DFT-PBEsol predicts that the (112̄0) face of sodium silver thallium selenide (NaAg₂TlSe₂) in P3̄m1, No. 164 (slab thickness = 6.7 Å) has an ionization potential of 4.82 eV.
DFT-r2SCAN gives LuScC₃N₆ in R3, No. 146 a bulk modulus B0 of 68 GPa.
DFT-PBEsol predicts that La2FeO4 in I4/mmm has a V/N of 13.0 Å³ per atom.
DFT (LDA) gives the (100) face of MoPtNi₂ intermetallic in I4/mmm, No. 139 (slab thickness = 3.7 Å) (remark: doubtful: it includes the strain energy of another functional's geometry) a surface energy per unit area of 3.16 J m-2.
DFT-r2SCAN gives the (001) face of VSn intermetallic in I4/mmm, No. 139 (slab thickness = 14.8 Å) a DOS near EF (about ±0.2 eV) of 0.579 states/eV per atom.
DFT-r2SCAN gives Ca2Pd3Al4Ge in P-4m2 a ΔEf of -0.70 eV per atom.
DFT-PBEsol predicts that the (110) surface of MgSiO3 post-perovskite in Cmcm (10.3 Å film) has a surface energy per unit area of 1.53 J m-2.
DFT-r2SCAN predicts that RuAl₃ intermetallic in P4₂/mnm, No. 136 has a computed maximum bandgap in the neighbourhood of the Fermi energy of 0.268 eV and a computed highest occupied to lowest unoccupied eigenvalue gap of 0.268 eV.
DFT-HSE06 predicts that a film with its surfaces parallel to the (001) planes of erbium titanium germanide (ErTiGe) (~8 Å thick, outermost Er replaced by Y) has a DOS near EF (about ±0.2 eV) of 0.482 states/eV per atom.
DFT (LDA) predicts that the (101) surface of CaCu4Zn4 in I4/m (11.4 Å film) has a vacuum work function of 4.39 eV.
DFT-r2SCAN predicts that Bi₈O₈TeS₃ in C2/m, No. 12 has a V/N of 18.6 Å³ per atom.
DFT (LDA) gives CaTcF6 in Fm-3m a ΔEf of -2.93 eV per atom.
HSE12s predicts that the (101) face of CrCuAl intermetallic in P4/nmm, No. 129 (slab thickness = 8.3 Å) (remark: doubtful: it includes the strain energy of another functional's geometry) has a surface energy per unit area of 2.28 J m-2.
DFT-PBEsol gives the (100) surface of Pt4CuGa in C2/m (5.5 Å film) a DOS near EF (about ±0.2 eV) of 0.935 states/eV per atom.
DFT-r2SCAN predicts that the (100) surface of Mg2HgZnS4 in I-42m (14.2 Å film) has a conduction band minimum below the vacuum level of 4.01 eV.
DFT-r2SCAN gives a neutral Mo-on-Hf antisite (site 2 of 2) in Hf2Ta5MoC6 in P1 (28-atom cell) a DOS near EF (about ±0.4 eV) of 0.331 states/eV per atom.
DFT (LDA) gives the (110) face of Ir₂ZnGa intermetallic in P4/mmm, No. 123 (slab thickness = 12.7 Å) (remark: doubtful) a DOS near EF (about ±0.2 eV) of 0.635 states/eV per atom.
r2SCAN+D3(BJ) predicts that As substituting for Te (site 2 of 2) in Pt3Se4Te2 in R3 (1 in 8) has a DOS near EF (about ±0.4 eV) of 0.250 states/eV per atom.
DFT-r2SCAN gives Nb2Cr3Mo in R-3m a DOS near EF (about ±0.4 eV) of 1.050 states/eV per atom and a mixing energy relative to NbCr₂ and NbMo₂ in the Fd3̄m structure of 24.72 meV per atom.
DFT-r2SCAN predicts that Ni2Cu7 in P-31m has a V/N of 11.2 Å³ per atom.
DFT-r2SCAN predicts that neutral oxygen at an interstitial site in CoPdNi₂ intermetallic in I4̄m2, No. 119 (calculated in a cell of 32 atoms) has a DOS near EF (about ±0.4 eV) of 1.025 states/eV per atom, a spin polarization P close to the Fermi level of -73.32 % and a maximum spin magnetic moment on a single atom of 2.110 μB.
DFT-r2SCAN gives the (001) surface of HfPt2Cu in Pmmn (9.6 Å film) a surface energy per unit area of 1.55 J m-2.
DFT-HSE06 gives EuAgSeF(101) in P4/nmm, No. 129 (slab thickness = 11.1 Å) (remark: doubtful) a computed band gap of 1.09 eV. In the lab, bulk EuAgSeF (P4/nmm) shows a band gap of 2.11 eV (powder, diffuse reflectance spectroscopy).
DFT-r2SCAN gives the (100) face of NbFeNiGa intermetallic in I4̄m2, No. 119 (slab thickness = 5.8 Å) a surface energy per unit area of 2.47 J m-2.